DyScSb (P4/nmm)
functional: r2SCAN+rVV10
mean atomic volume: 25.2 Å³/atom

CdGa2Te3 (P1), spin polarization neglected
functional: r2SCAN+rVV10
mean atomic volume: 32.9 Å³/atom

Cs2Cu2ThS4 (C2/m)
functional: DFT (r2SCAN)
mean atomic volume: 26.1 Å³/atom

NbNi2Se3 (P2_1/m)
functional: r2SCAN+rVV10
mean atomic volume: 19.2 Å³/atom

Rb2CrF8 (Pnma)
functional: r2SCAN+rVV10
mean atomic volume: 14.3 Å³/atom

WMo7Br16Cl8 (Cm)
functional: r2SCAN+U+rVV10
mean atomic volume: 28.6 Å³/atom

Li2SnSiS4 (I-42m)
functional: r2SCAN+rVV10
mean atomic volume: 19.6 Å³/atom

BiSc(BO3)2 (R-3)
functional: r2SCAN+rVV10
mean atomic volume: 11.3 Å³/atom

Zr6Ta6Be (Fd-3m), spin polarization neglected
functional: DFT (r2SCAN)
mean atomic volume: 20.3 Å³/atom

Y4C7 (P21/c)
functional: r2SCANh
mean atomic volume: 14.4 Å³/atom

ordered Ga0.75Al0.25Sb (P-43m)
functional: r2SCAN+rVV10
mean atomic volume: 28.7 Å³/atom

LaAuZnAs2 (P3m1)
functional: DFT (r2SCAN)
mean atomic volume: 22.8 Å³/atom

CdCN2 (R-3m)
functional: DFT (PBEsol)
mean atomic volume: 13.0 Å³/atom
expt.: volume 13.10 Å³/atom (diffraction)

TmOs2Si2 (I4/mmm)
functional: DFT (r2SCAN)
mean atomic volume: 16.4 Å³/atom

Magnéli phase Ti8O15
functional: r2SCAN+U
mean atomic volume: 10.6 Å³/atom
expt.: volume 10.51 Å³/atom (diffraction)

Cs8In2O7 (P2_1/c)
functional: DFT (r2SCAN)
mean atomic volume: 26.5 Å³/atom

BiAl7Ge8O28 (P1)
functional: hybrid DFT (HSE06)
mean atomic volume: 11.7 Å³/atom

hcp Y (P6_3/mmc), spin polarization neglected
functional: r2SCAN+rVV10
mean atomic volume: 33.0 Å³/atom
expt.: Y (P63/mmc): volume 33.01 Å³/atom (diffraction)

MnP-type CoP
functional: DFT (r2SCAN)
mean atomic volume: 11.3 Å³/atom
expt.: volume 11.66 Å³/atom (diffraction)

SrPb3S4 (R-3m)
functional: HSE06+D3
mean atomic volume: 25.7 Å³/atom

MgTiN2 (Pnma)
functional: DFT (r2SCAN)
mean atomic volume: 11.4 Å³/atom

Cd3BeSe4 (P-43m)
functional: r2SCAN+rVV10
mean atomic volume: 25.1 Å³/atom

Ag2HgS2 (C2/m)
functional: r2SCAN+rVV10
mean atomic volume: 22.7 Å³/atom
expt.: Ag2HgS2 (P21/c): volume 20.34 Å³/atom (diffraction)

V2Mo2O11 (R-3m)
functional: r2SCAN+rVV10
mean atomic volume: 13.7 Å³/atom

WCl2 (Cmce)
functional: DFT (r2SCAN)
mean atomic volume: 26.9 Å³/atom

FeAl15Sn8O32 (P1)
functional: HSEsol
mean atomic volume: 13.8 Å³/atom

Fe3Pd2 (I4/mmm)
functional: DFT (r2SCAN)
mean atomic volume: 13.4 Å³/atom

Tb2Ni2Cd (Cmmm)
functional: DFT (r2SCAN)
mean atomic volume: 20.2 Å³/atom

ordered Mg0.5Zn1.5Ga (Immm)
functional: r2SCAN+rVV10
mean atomic volume: 16.6 Å³/atom

Cu3ZnNi4V16O48 (C2)
functional: hybrid DFT (HSE06)
mean atomic volume: 13.2 Å³/atom

Ir3Se8 (R-3)
functional: DFT (r2SCAN)
mean atomic volume: 19.8 Å³/atom

AgZnGaSe3 (C2221)
functional: DFT (r2SCAN)
mean atomic volume: 24.1 Å³/atom